Calculated properties

LaCuOTe (space group P4/nmm) / DFT (r2SCAN) / hole effective mass (harmonic mean over directions): 0.481 m₀
FeNi12Ag3 (space group P4/mmm) / DFT-PBEsol / E_form: 0.1 eV per atom
Cu2CdSiS4 (space group Pmn21), at 7.5 GPa / hybrid DFT (HSE06) / maximum first-shell Cd–neighbour separation r_max: 2.498 Å / volumetric strain: -8.018 %
SrCaPd2Ga4Si2 (space group C2) / r2SCAN-L (remark: doubtful: it includes the strain energy of another functional's geometry) / E_form: -0.6 eV per atom
Au8In2SnPbSb4 (space group Cmmm), applied [100]–[010] shear of +4.5% / DFT-PBEsol / mean density of states in a window of roughly ±0.4 eV centred on E_F: 0.429 states/eV per atom / E_strained − E_unstrained: -0.101 meV per atom / shear component of the stress tensor: -0.015 GPa
Sc4SnSe3 (space group Cmmm), -2.25% biaxial strain in the (010) plane / hybrid DFT (HSE06) / average volume per atom: 21 A^3/atom
δ-AuSn (space group P63/mmc), -1% biaxial strain in the (0001) plane / hybrid DFT (HSE06) / average volume per atom: 23 A^3/atom; vs lab value: unstrained AuSn (P63/mmc): volume = 22.35 Å³/atom (diffraction)
K2CdTiO4 (space group I-4), applied [001]–[110] shear of +2.25% / GW (G₀W₀@r2SCAN) / calculated band gap E_g: 4.7 eV
Li3BrI2 (space group Imm2) / DFT (LDA) / electron effective mass m*: 0.35 m₀
PuOF (space group P4/nmm) / PBEsol+SOC (remark: doubtful) / calculated band gap E_g: 0.0 eV
TiMoPtSi3 (space group Amm2), uniaxial strain ε = -1.2% along [001] / PET-OMAD-S (machine-learned potential) / average volume per atom: 14 A^3/atom
NbWO4 (space group Cmmm) / DFT-PBEsol / average volume per atom: 11 A^3/atom